CuTaS3 (Pnma): theory against experiment

### Volume
| source | value | notes |
|---|---|---|
| DFT-PBE | 20.27 Å³/atom | calculated |
| DFT-r2SCAN | 19.91 Å³/atom | calculated |
| MACE-MPA-0 (machine-learned potential) | 20.64 Å³/atom | calculated |
| DFT-PBEsol | 19.02 Å³/atom | calculated |
| PET-MAD-S 1.6+D3(BJ) (machine-learned potential) | 19.38 Å³/atom | calculated |
| SevenNet-0 (machine-learned potential) | 20.21 Å³/atom | calculated |
| HSE06+D3 | 18.71 Å³/atom | calculated |
| r2SCAN+rVV10 | 19.43 Å³/atom | calculated |
| PET-OMat-S+D3(BJ) (machine-learned potential) | 18.93 Å³/atom | calculated |
| DFT-HSE06 | 20.2 Å³/atom | calculated |
| r2SCAN+D4 | 19.55 Å³/atom | calculated |
| measured | 19.80 Å³/atom | diffraction |

### Band gap
| source | value | notes |
|---|---|---|
| WC | 0.43 eV | calculated |
| an optimally tuned hybrid with spin-orbit coupling | 1.16 eV | calculated |
| HSE06+D3 | 1.15 eV | calculated |
| AM05 | 0.33 eV | calculated |
| HSE06, with r2SCAN's spin-orbit correction | 1.14 eV | calculated |
| DFT-HSE06 | 1.13 eV | calculated |
| r2SCAN+rVV10 | 0.58 eV | calculated |
| DFT-PBEsol | 0.33 eV | calculated |
| r2SCAN+D4 | 0.45 eV | calculated |
| SCAN | 0.60 eV | calculated |
| GLLB-SC | 0.95 eV | calculated |
| DFT (LDA) | 0.41 eV | calculated |
| DFT-PBE | 0.36 eV | calculated |
| DFT-r2SCAN | 0.61 eV | calculated |
| measured | 1.0 eV | optical gap, roughly, at an unstated temperature, by diffuse reflectance, on a powder |
| measured | 1.24 eV | photoluminescence |